- Na2AgTlF6 in #146, -3% (11-20) biaxial strain, out-of-plane dimension fixed: B3LYP calculated smallest direct gap 3.046 eV
- NaAgTe in #67: DFT-HSE06 calculated smallest direct gap 3.050 eV
- KO2I in #15: DFT-r2SCAN calculated smallest direct gap 1.516 eV
- ScSbGa2O6 in R3, on the lattice of ScSbIn2O6: DFT-HSE06 calculated smallest direct gap 3.426 eV
- ordered Mg0.5Cd0.5Se in #38: SOGGA calculated smallest direct gap 1.417 eV
- RbAsS3 in #71, in the CsAsS3 lattice: DFT-HSE06 calculated smallest direct gap 2.685 eV, hole mass (harmonic mean over directions) 1.439 m_e
- KNa2YCl6 in R3: DFT-PBEsol calculated smallest direct gap 5.361 eV
- C6H8O4 in #1: HSE06+D3 calculated smallest direct gap 4.942 eV
- InAl4N2P3 in #160, +2% (0001) biaxial strain, out-of-plane dimension fixed: GW (G0W0 from r2SCAN) calculated smallest direct gap 0.916 eV
- C5N4 in #161, biaxially strained by +1% in the (11-20) plane: PBEsol+D3(BJ) calculated smallest direct gap 6.007 eV
- Ge3S4Se2, sheet, in the Sn3S4Se2 lattice: DFT-PBEsol calculated smallest direct gap 0.370 eV
- C6H3I2NSe3 in #2, +3% uniaxial deformation along [010], cell otherwise fixed: r2SCAN+D3(BJ) calculated smallest direct gap 0.528 eV
- K3SbO4 in #218: DFT-r2SCAN calculated smallest direct gap 3.355 eV
- ordered In0.5Sc0.5N in #164: DFT-HSE06 calculated smallest direct gap 2.086 eV
- LaInOSe2 in #39: DSH calculated smallest direct gap 1.873 eV
- PbPo (lead polonide) in #216: DFT-HSE06 calculated smallest direct gap 1.268 eV, hole mass (harmonic mean over directions) 0.335 m_e
- Sr2CaBi2 in Cmc21, +2% biaxial strain in the (001) plane: DFT-HSE06 calculated smallest direct gap 0.432 eV
- NaLa2TlTe4 in #10: rMGGAC calculated smallest direct gap 1.714 eV
- In4AlP4As in #160: DFT-HSE06 calculated smallest direct gap 1.358 eV
- C4H6O4 in P21/c: HSE06+D3(BJ) calculated smallest direct gap 5.309 eV
- C16H22O8 in #2, under an applied pressure of 3 GPa: GAM calculated smallest direct gap 2.582 eV
- Pb8S5SeTe2 in #10: revM06 calculated smallest direct gap 2.058 eV
- Cs2InSb in #11, -1% [010] uniaxial strain: DFT-HSE06 calculated smallest direct gap 0.809 eV, hole mass (harmonic mean over directions) 1.242 m_e, energy relative to the unstrained cell 0.433 meV/atom, uniaxial stress, positive in tension -0.281 GPa
- C16H10HgN4O2 in P-1: HSE12s calculated smallest direct gap 2.646 eV, hole mass (harmonic mean over directions) 1.330 m_e
- C2Cl4N3P in #63, -2% [001] uniaxial strain: r2SCAN+D3(BJ) calculated smallest direct gap 3.984 eV
- TiO2(B) in C2/m, +1% uniaxial strain along [100], other dimensions held: DFT-HSE06 calculated smallest direct gap 4.507 eV; vs observed: unstrained TiO2 (anatase, I41/amd): smallest direct gap = 3.98 eV (experiment quoted from earlier work)
- Na2BeGeP2 in #156: N12 calculated smallest direct gap 1.801 eV
- SnS2 (tin(IV) sulfide) in #166: DFT-HSE06 calculated smallest direct gap 2.512 eV; vs observed: SnS2 (CdI2 type (C6), P-3m1): smallest direct gap = 2.88 eV (direct transition, optical absorption)
- Ga2Se2Te in #109, biaxially strained by -0.75% in the (001) plane: evGW0@r2SCAN calculated smallest direct gap 3.156 eV
- C24H28N2O4 in #15, under an applied pressure of 3 GPa: SCAN0 calculated smallest direct gap 2.896 eV
- LaF3 (lanthanum trifluoride) in #194: LC-ωPBE calculated smallest direct gap 15.38 eV; vs observed: LaF3 (P-3c1): band gap = 10.0 eV (approximate)
- Cs2PoI6 in #225: DD-RSH-CAM calculated smallest direct gap 3.282 eV